{"compound": "Heusler FeRu2Sn", "method": "DFT-PBEsol", "a [Å]": 6.149, "ρ [g/cm^3]": 10.76, "mean distance to the closest neighbouring atom [Å]": 2.663, "minimum interatomic distance [Å]": 2.663, "measured": "a = 6.186 Å (15 K, neutron powder diffraction)"}
{"compound": "PtSeTe", "space_group": "P3m1", "system": "(11-20) surface, 9.8 Å film", "method": "DFT-PBE", "surface formation energy [J m⁻²]": 0.74}
{"compound": "TiNbO4", "space_group": "Cmmm", "method": "DFT-r2SCAN", "near-Fermi-level density of states (DOS, window half-width ≈ 0.2 eV) [states/eV per atom]": 0.562}
{"compound": "Mo3NbS8", "space_group": "Pmm2", "system": "V_S[0] center (site 4 of 4), calculated in a cell of 24 atoms", "method": "PBE+D3(BJ)", "near-Fermi-level density of states (DOS, window half-width ≈ 0.4 eV) [states/eV per atom]": 0.333}
{"compound": "Nb2O8VW", "space_group": "Cmm2", "system": "(010) surface plane, 3.4 Å thin film", "method": "DFT-r2SCAN", "remark": "not the ground state", "electronic density of states at the Fermi level N(EF) [states/eV per atom]": 0.197, "spin polarisation in the vicinity of the Fermi level [%]": -7.57, "maximum local spin moment [Bohr magnetons]": 1.955}
{"compound": "B2 RuTi", "system": "(110) surface plane, 6.5 Å thin film", "method": "vdW-DF-cx", "remark": "doubtful: it includes the strain energy of another functional's geometry", "surface formation energy [J m⁻²]": 3.04}
{"compound": "Mg3O8Zn5", "space_group": "Imm2", "system": "Zn_Mg[0] center (site 2 of 3), calculated in a cell of 32 atoms", "method": "DFT-r2SCAN", "mean outward displacement of first-shell atoms from the defect site [Å]": 0.017, "maximum atomic displacement in the host lattice [Å]": 0.023}
{"compound": "CuNi7", "space_group": "Fm-3m", "system": "Zn_Ni center (next to 12 Ni), on 1 of 28 sublattice sites", "method": "DFT-r2SCAN", "near-Fermi-level density of states (DOS, window half-width ≈ 0.4 eV) [states/eV per atom]": 1.062, "spin polarisation in the vicinity of the Fermi level [%]": -71.43, "maximum local spin moment [Bohr magnetons]": 0.865}
{"compound": "cubic InP", "space_group": "F-43m", "system": "(110) surface plane, 16.6 Å thin film", "method": "HSE06@PBE", "theoretical band gap [eV]": 1.66, "measured": "bulk InP (cubic (-43m), F-43m): band gap = 1.35 eV"}
{"compound": "GaIn3PSb3", "space_group": "Pmm2", "system": "V_Sb[0] center (site 1 of 3), vs. pure elements, 32 atoms/cell", "method": "MACE-MPA-0 (machine-learned potential)", "E_form [eV]": 1.68}
{"compound": "CdZn3O4", "space_group": "Amm2", "system": "Cu substituting for Zn (site 2 of 2), 16.7% Cu", "method": "LAK", "cell spin magnetic moment [Bohr magnetons]": 1, "maximum local spin moment [Bohr magnetons]": 0.698}
{"compound": "CdMgO4Zn2", "space_group": "Pm", "method": "DFT (LDA)", "theoretical largest gap near EF [eV]": 0.676, "theoretical HOMO-LUMO gap [eV]": 0.676}
{"compound": "GeN4Si2", "space_group": "Imma", "system": "V_Ge[0] center, calculated in a cell of 56 atoms", "method": "DFT (LDA)", "remark": "doubtful: the moment doesn't fit the electron count, so bands are partly filled on this k-mesh", "cell spin magnetic moment [Bohr magnetons]": 1.784, "maximum local spin moment [Bohr magnetons]": 0.127}
{"compound": "Au3BaGa2", "space_group": "P-3m1", "method": "PET-OMAD-S (machine-learned potential)", "elastic Debye temperature θD [K]": 165.5}
{"compound": "rock salt ClRb", "system": "Rb_i[0] center, calculated in a cell of 32 atoms", "method": "DFT-PBE", "remark": "doubtful: the moment doesn't fit the electron count, so bands are partly filled on this k-mesh", "cell spin magnetic moment [Bohr magnetons]": 0.734, "maximum local spin moment [Bohr magnetons]": 0.009}
{"compound": "CoGa3", "space_group": "P42/mnm", "system": "(100) surface, 6.3 Å film", "method": "DFT (LDA)", "remark": "doubtful: it includes the strain energy of another functional's geometry", "surface formation energy [J m⁻²]": 1.79}
{"compound": "diamond cubic Si", "space_group": "Fd-3m", "system": "(111) surface plane, 15.7 Å layer with hydrogen surface passivation", "method": "PET-OMAD-S (machine-learned potential)", "surface formation energy with respect to the bulk and H2 molecules [J m⁻²]": 0.117}
{"compound": "MgN4Si2Zn", "space_group": "P21", "system": "Mg_Zn[0] center, vs. pure elements, 32 atoms/cell", "method": "r2SCAN+D4", "remark": "doubtful: it includes the strain energy of another functional's geometry", "E_form [eV]": -1.65}
{"compound": "CdHgS2", "system": "(11-20) film, about 8 Å thick, with Te for the outermost S", "method": "DFT-HSE06", "theoretical minimum direct energy gap [eV]": 2.252}
{"compound": "Al3As2Sb", "space_group": "Imm2", "system": "Si substituting for Sb, 1 in 5", "method": "DFT-PBEsol", "substitution energy E_sub [eV]": 1.15}
{"compound": "GaN3Y2", "space_group": "R3", "method": "DFT-PBEsol", "hole conductivity effective mass (directional harmonic mean) [m0]": 0.744}
{"compound": "scotlandite (O3PbS)", "system": "(010) surface plane, 10.6 Å thin film", "method": "MACE-MPA-0 (machine-learned potential)", "surface formation energy [J m⁻²]": 0.23}
{"compound": "N4TiZr3", "space_group": "P4/mmm", "system": "Cl_N center (next to 1 Ti and 5 Zr), on 1 of 16 sublattice sites", "method": "DFT-PBEsol", "near-Fermi-level density of states (DOS, window half-width ≈ 0.4 eV) [states/eV per atom]": 0.390}
{"compound": "MoN2Ti", "space_group": "P63/mmc", "system": "Ti_Mo[0] center, vs. pure elements, 32 atoms/cell", "method": "DFT-PBE", "remark": "doubtful: it includes the strain energy of another functional's geometry", "E_form [eV]": -1.84}